First-principles data

According to HISS, Zr3Ti3CN2 (P-31m) (2:2 superlattice) has an average volume per atom of 14.4 Å³ per atom.

According to hybrid DFT (HSE06), SiGeO4 (P21) (2 + 2 superlattice) has an average volume per atom of 15.4 Å³ per atom.

At the DFT (PBEsol) level, Ca2Ga4SnGe (Cmmm) shows an average volume per atom of 20.5 Å³ per atom.

At the DFT (PBEsol) level, Ti4GeBCP (P-6m2) (2:2 superlattice) shows an average volume per atom of 13.1 Å³ per atom.

According to DFT (r2SCAN), Sc2CoNiZn2 (Pmma) (2:2 superlattice) has an average volume per atom of 14.8 Å³ per atom.

At the PET-OMat-S (machine-learned potential) level, Sc6BC (P2/m) (1:1 superlattice) shows an average volume per atom of 20.5 Å³ per atom.

According to optB88-vdW, TiRhCu2Ni2 (Imm2) (1:1 superlattice) has an average volume per atom of 12.5 Å³ per atom.

At the hybrid DFT (HSE06) level, Al2SeS (Cmmm) (3 + 3 superlattice) shows an average volume per atom of 18.6 Å³ per atom.

According to DFT (r2SCAN), Mo2CoNi (I4/mmm) has an average volume per atom of 13.0 Å³ per atom.

At the PET-OMAD-S (machine-learned potential) level, InBi (P4/nmm) shows an average volume per atom of 29.0 Å³ per atom. Experiment gives InBi (P4/nmm) a volume of 29.88 Å³/atom (diffraction).

At the PET-MAD-S 1.6 (machine-learned potential) level, Sc2C (Fd-3m) shows an average volume per atom of 17.4 Å³ per atom.

According to HISS, ordered CaRhSi0.5Ge0.5N (P4mm) (1:1 superlattice) has an average volume per atom of 15.9 Å³ per atom.